At the HSE level, orthorhombic BiScO3 in Pnma, No. 62 shows a lattice constant a of 5.865 Å, a lattice constant b of 8.014 Å, a lattice constant c of 5.534 Å, a density of 7.710 g/cm³, a mean distance to the nearest neighbour of 2.139 Å and a shortest distance between two atoms of 2.118 Å.

At the r²SCAN level, orthorhombic Zr3C2 in Immm, No. 71 shows a lattice constant a of 3.345 Å, a lattice constant b of 4.696 Å, a lattice constant c of 10.02 Å, a density of 6.284 g/cm³, a mean distance to the nearest neighbour of 2.291 Å and a mean distance from C to its 6 nearest neighbours of 2.330 Å.

According to r²SCAN, Sn substituting for I (site 3 of 4) in KAuI4O12 in P1 (12.5% Sn) has a lattice constant a of 5.779 Å, a lattice constant b of 7.104 Å, a lattice constant c of 7.795 Å, a mean distance from the doped site to its 3 nearest neighbours of 1.987 Å and a change in volume per atom of -4.263 %.

At the r²SCAN+D3(BJ) level, Se substituting for S in V2CS2 in R-3m (1 in 14) shows a lattice constant a of 3.051 Å, a lattice constant c of 25.30 Å, a mean distance from the doped site to its 3 nearest neighbours of 2.478 Å and a change in volume per atom of 0.909 %.

At the r²SCAN level, triclinic ZrSiP2 in P1, No. 1 shows a lattice constant a of 3.638 Å, a lattice constant b of 3.717 Å and a lattice constant c of 5.347 Å.

According to r²SCAN, Zn incorporated on the Al sublattice (site 1 of 3) in rhombohedral Al9Mg5 in R-3m, No. 166 (on 1 of 36 sublattice sites) has a lattice constant a of 5.354 Å, a lattice constant c of 32.09 Å, a mean distance from the doped site to its 6 nearest neighbours of 2.668 Å and a change in volume per atom of -0.314 %.

At the r²SCAN level, S substituting for Se in Pb2SeTe in Pmm2 (1 in 8) shows a lattice constant a of 4.479 Å, a lattice constant b of 6.356 Å, a lattice constant c of 4.587 Å, a mean distance from the doped site to its 6 nearest neighbours of 3.161 Å and a change in volume per atom of -0.369 %.

According to r²SCAN, Ru incorporated on the Al sublattice (15-fold site) in triclinic Al2Fe3Si3 in P-1, No. 2 (on 1 of 8 sublattice sites) has a lattice constant a of 4.551 Å, a lattice constant b of 6.263 Å, a lattice constant c of 7.412 Å, a mean distance from the doped site to its 15 nearest neighbours of 2.747 Å and a change in volume per atom of 0.006 %.

At the r²SCAN level, tetragonal PtIr3Zr2Si4 in P-4m2, No. 115 shows a lattice constant a of 3.970 Å and a lattice constant c of 10.01 Å.

According to r²SCAN, Ni incorporated on the Au sublattice (next to 10 Ag and 2 Au) in triclinic Ag7Au3 in P-1, No. 2 (on 1 of 9 sublattice sites) has a lattice constant a of 4.106 Å, a lattice constant b of 5.767 Å, a lattice constant c of 7.630 Å, a mean distance from the doped site to its 12 nearest neighbours of 2.839 Å and a change in volume per atom of -1.344 %.

According to r²SCAN, tetragonal Zn2CuPd in P4/mmm, No. 123 has a lattice constant a of 3.850 Å and a lattice constant c of 3.585 Å.

At the r²SCAN level, tetragonal Ga3ZnCa in I-4m2, No. 119 shows a lattice constant a of 4.180 Å and a lattice constant c of 10.91 Å.

At the r²SCAN level, orthorhombic TaGa2SbO8 in Cmmm, No. 65 shows a lattice constant a of 6.420 Å, a lattice constant b of 6.611 Å and a lattice constant c of 6.118 Å.

At the r²SCAN level, Fe substituting for Au in AuAl in Pnma (12.5% Fe) shows a lattice constant a of 6.091 Å, a lattice constant b of 3.495 Å, a lattice constant c of 6.315 Å, a mean distance from the doped site to its 10 nearest neighbours of 2.729 Å and a change in volume per atom of -2.599 %.

At the r²SCAN+D3(BJ) level, Sb substituting for Ta in TaMoS4 in R3m (1 in 4) shows a lattice constant a of 3.291 Å, a lattice constant c of 36.63 Å, a mean distance from the doped site to its 6 nearest neighbours of 2.591 Å and a change in volume per atom of 3.135 %.

According to r²SCAN, trigonal ZnO in P3m1, No. 156 has a lattice constant a of 3.225 Å and a lattice constant c of 13.10 Å.

At the r²SCAN+D3(BJ) level, tetragonal Nb5Se2 in I4/mmm, No. 139 shows a lattice constant a of 3.354 Å, a lattice constant c of 23.20 Å, a density of 7.925 g/cm³, a mean distance to the nearest neighbour of 2.732 Å and a mean spacing of the layers of 11.60 Å.

At the GGA-PBEsol level, hexagonal CuEuSb in P6_3/mmc, No. 194 shows a lattice constant a of 4.423 Å and a lattice constant c of 8.221 Å. As measured, CuEuSb (P63/mmc) has a = 4.507 Å (X-ray diffraction).

At the r²SCAN level, S incorporated on the Se sublattice (next to 3 Ca and 3 La) in trigonal LaCa2Se3 in P-3m1, No. 164 (on 1 of 12 sublattice sites) shows a lattice constant a of 4.204 Å, a lattice constant c of 10.46 Å, a mean distance from the doped site to its 6 nearest neighbours of 2.945 Å and a change in volume per atom of -0.912 %.

According to r²SCAN, Au incorporated on the Cd sublattice (next to 1 S and 3 Se) in trigonal HgCd5S2Se4 in P3, No. 143 (on 1 of 15 sublattice sites) has a lattice constant a of 7.378 Å, a lattice constant c of 7.019 Å, a mean distance from the doped site to its 4 nearest neighbours of 2.564 Å and a change in volume per atom of -0.696 %.

At the r²SCAN level, Ga incorporated on the Zn sublattice (14-fold site) in tetragonal Zn4NiRh3 in P4/mmm, No. 123 (doped with 12.5% gallium) shows a lattice constant a of 2.969 Å, a lattice constant c of 11.71 Å, a mean distance from the doped site to its 14 nearest neighbours of 2.703 Å and a change in volume per atom of 0.255 %.

According to GGA-PBEsol, orthorhombic CoFeSi in Pnma, No. 62 has a lattice constant a of 4.801 Å, a lattice constant b of 3.718 Å and a lattice constant c of 7.040 Å. As measured, it has a = 4.942, b = 3.776, c = 7.172 Å (powder, Guinier X-ray diffraction, on the paper's own axes).

At the r²SCAN level, hexagonal Mn3LaGe2 in P6_3/mmc, No. 194 shows a lattice constant a of 4.307 Å and a lattice constant c of 14.24 Å.

According to r²SCAN, Nb incorporated on the W sublattice in tetragonal Cr2WV in P4/mmm, No. 123 (on 1 of 8 sublattice sites) has a lattice constant a of 4.187 Å, a lattice constant c of 2.970 Å, a mean distance from the doped site to its 8 nearest neighbours of 2.586 Å and a change in volume per atom of 0.454 %.